| Crystal | Space group | System | Method | Remark | Result | expt. |
|---|---|---|---|---|---|---|
| Bi3Ge6MoO18 | P3 | - | r²SCANh | - | computed direct gap E$_g$^dir 3.13 eV; density ρ 5.92 g/cm³; E$_{compound}$ − E$_{competing}$ phases 101 meV atom⁻¹ | - |
| Pd$_{21}$Mn$_{11}$ | P4/mmm | - | r²SCAN | - | maximum local magnetic moment 4.26 μB; magnetisation μ$_{0M}$ 0.52 T; unsigned degree of spin polarisation at E$_F$ 16 %; E(lowest non-FM order) − E(FM) -91 meV per magnetic atom | ordered moment 4 μB (for Mn, neutron diffraction) |
| SnMg$_2$Tm | P4/mmm | - | r²SCAN+rVV10 | - | V/N 22.9 Å^3/atom | - |
| MgSc$_2$N | P6$_3$/mmc | - | r²SCAN | - | E$_f$ -1.07 eV/atom | - |
| ZrHfN (120) surface | Pmn2$_1$ | - | r²SCAN | - | electron work function 3.09 eV | - |
| TaNb2Au | Cmmm | (001) surface | r²SCAN | - | adsorption energy of intact H$_2$O (r²SCAN) -0.37 eV | - |
| CuKNd$_{2}$S$_{4}$(131) slab | Cmcm, No. 63 | - | r²SCAN | - | surface energy γ 0.58 J m-2 | - |
| ScAuO$_2$ (10-10) surface | P6$_3$/mmc | - | r²SCAN+rVV10 | - | electron affinity χ from a semilocal functional 3.05 eV; ionisation potential from a semi-local functional 5.25 eV | - |
| Nb$_2$S | C2/m | - | r²SCAN+rVV10 | - | E$_f$ -0.80 eV/atom | - |
| Ni$_3$GeTe$_2$ | P6$_3$/mmc | - | r²SCAN+rVV10 | - | density ρ 7.70 g/cm³; E$_{compound}$ − E$_{competing}$ phases 6 meV atom⁻¹; cohesive energy per atom 4.22 eV/atom; electronic density of states at the Fermi level N(E$_F$) 0.56 per eV per atom | density 7.89 g/cm³ (hexagonal, X-ray density) |
| TcIn$_7$Ag$_8$Te$_8$Se$_8$ | C2 | - | r²SCAN+rVV10 | - | computed band gap E$_g$ 0.22 eV | - |
| γ-TiCu | P4/nmm | - | r²SCAN+rVV10 | - | V/N 14.0 Å^3/atom | volume 14.22 Å³/atom (diffraction) |
| CuCdAlS3 | Cm | Fe on Al's site | the study of a defect (r²SCAN, against HSE06's band edges) | - | ΔE$_f$ of the defect at midgap under optimal growth conditions for its formation 0.14 eV | - |
| FeMnSi$_2$ | Immm | - | r²SCAN | - | magnetic moment per atom 1.12 μ_B/atom | - |
| AuKS | Cmcm | - | r²SCAN+rVV10 | with most of the surface rearranged | elongation of the equilibrium crystal shape 1.206; flatness of the equilibrium crystal shape 1.14; fractional area of the dominant set of symmetry-equivalent faces on the Wulff polyhedron 23 %; average surface energy of the equilibrium crystal shape 0.39 J m-2; ΔE$_f$ (5 nm particle) -0.760 eV/atom; sphericity Ψ of the equilibrium particle shape 0.93 | - |
| Mg$_2$NF | I4$_1$/amd | - | r²SCAN+rVV10 | - | computed band gap E$_g$ 2.89 eV | - |